DFT results

Calculations on moissanite-6H (SiC) (+0.5% biaxial strain in the (0001) plane) with PBE (remark: without LO-TO splitting) yield a maximum zone-center phonon frequency (no LO-TO splitting) of 914 cm^-1. As measured, unstrained SiC (3-layer polytype, F-43m) has a highest zone-centre phonon of 795 cm⁻¹ (Raman).

Calculations on zinc-blende BiGa (+0.5% uniaxial strain along [110]) with PBEsol yield a theoretical energy band gap of 0.00 eV.

Calculations on VCuKN2 (P-4m2, #115) with WC yield a net magnetic moment μ of 0.17 μB per atom.

With PBEsol, we obtain for Ni6Pd2GeSi7 (Pm, #6) (-2.25% uniaxial strain along [010]) a volume of 12.7 A^3/atom.

Calculations on an atomically thin sheet of Sn2PbBaF8 (+3% biaxial strain in its plane) with PBE yield a valence band maximum below the vacuum level of 6.03 eV.

With MACE-MPA-0 (machine-learned potential), we obtain for WHfSe8 (P422, #89) a C44 of 23.70 GPa.

Calculations on NiMnCaO4 (Pmmn, #59) with r²SCAN yield a theoretical band gap on the k-point mesh, which may exceed the true gap (0 if below 0.1 eV) of 0.38 eV.

Calculations on Ag3LiCl2Br2 (P4mm, #99) (+2% uniaxial strain along [100], other dimensions held) with GFN1-xTB (tight binding) yield a strain energy E_s of 1.737 meV/atom and an applied uniaxial stress (σ > 0 for tension) of 1.213 GPa.

With PET-MAD-S 1.6 (machine-learned potential), we obtain for Ge a Voigt–Reuss–Hill shear modulus of 35.91 GPa, a polycrystalline Young's modulus (Hill) of 89.78 GPa, a ΔE relative to the 2H diamond structure of -16.62 meV/atom, a Poisson's ratio (Hill) of 0.250, an empirically predicted hardness H_V of 5.423 GPa and an aggregate compressional wave velocity V_P of 4.533 km s⁻¹. As measured, it has a shear modulus of 54.5 GPa (isotropic aggregate from single-crystal data), a Young's modulus of 128 GPa, a Poisson's ratio of 0.27 (diamond, 300 K), a Knoop hardness of 7.65 GPa and a longitudinal speed of sound of 5400 m/s.

Calculations on CaGe2 (Cmmm, #65) with LDA yield a volume of 22.0 A^3/atom.

Calculations on Sn2CuCoNb2 (P3m1, #156) with PBEsol yield a crystallographic density D_x of 9.197 g/cm³, a nearest-neighbor distance averaged over all atoms of 2.610 Å, an a-axis lattice constant of 4.349 Å, a lattice parameter c of 6.016 Å and a Nb-site bond distance averaged over the first neighbor shell of 2.916 Å.

With PBE, we obtain for CdZnSe2 (P3m1, #156) (+2.4% biaxial strain in the (0001) plane) an effective mass of electrons of 0.07 m_0.

Calculations on NiPdFe2B2 (Cm, #8) with PBEsol yield a net magnetic moment μ of 0.72 μB per atom.

With PET-MAD-S 1.6 (machine-learned potential), we obtain for In2Ge2O7 (Fd-3m, #227) (at 1.5 GPa) a volume of 10.4 A^3/atom. In the lab, In2Ge2O7 (C2/m) at ambient pressure shows a volume of 12.73 Å³/atom (300 K, diffraction).

Calculations on Co6NbTa (P4/mmm, #123) with PBEsol yield an average DOS within approximately ±0.2 eV of the Fermi level of 0.914 states/eV per atom.

Calculations on rock-salt SnAs (Fm-3m) with WC yield an average DOS within approximately ±0.2 eV of the Fermi level of 0.311 states/eV per atom and an average v_F of 15.10 10⁵ m/s.